Computed values

compound  symmetry  case  theory  remark  highest zone-center phonon [cm⁻¹]  expt.
Sr2HfRuO6  I4/m  -  SevenNet-l3i5 (machine-learned potential)  without LO-TO splitting  784  -
CuPt-ordered InGaP2  No. 160  -  PBEsol  without LO-TO splitting  352  InGaP2 (alloy, F-43m): highest zone-centre phonon = 372 cm⁻¹ (infrared transmission)
HgMgSeTe  No. 25  -  PBE  without LO-TO splitting  257  -
Zn4ZrSb2As2  P4/mmm  -  PBEsol  without LO-TO splitting  214  -
NbW2Mo  No. 99  -  PET-OMat-S (machine-learned potential)  without LO-TO splitting  251  -
La2FeAlO6  No. 123  -  MACE-MPA-0 (machine-learned potential)  without LO-TO splitting  592  -
Sc5AlN6  C2/m  -  SevenNet-0+D3(BJ) (machine-learned potential)  without LO-TO splitting  711  -
InSbSe3  -  nanosheet, constrained to the BiSbSe3 lattice  PBEsol  without LO-TO splitting  198  -
Rb2AgInCl6 double perovskite  Fm-3m  -  PBEsol  without LO-TO splitting  287  -
YGaN2  No. 156  +1.2% biaxial strain parallel to (0001)  PBEsol  without LO-TO splitting  620  -
GaN  -  -  r2SCAN  without LO-TO splitting  697  highest zone-centre phonon = 692 cm⁻¹ (300 K, inelastic x-ray scattering)
Ca2AuAs  No. 225  +1.5% biaxial strain parallel to (110)  CHGNet 0.3.0 (machine-learned potential)  without LO-TO splitting  144  -
NaZn2Mg2  I4/mmm  -  LDA  without LO-TO splitting  236  -
Ta2NbVO10  Amm2  -  PET-MAD-S 1.6 (machine-learned potential)  without LO-TO splitting  1014  -
tetragonal rutile SnO2  -  -  PBEsol  without LO-TO splitting  733  highest zone-centre phonon = 777 cm⁻¹ (rutile, single crystal, B2g mode)
InSnTe2  No. 123  -  vdW-DF-cx  without LO-TO splitting  108  -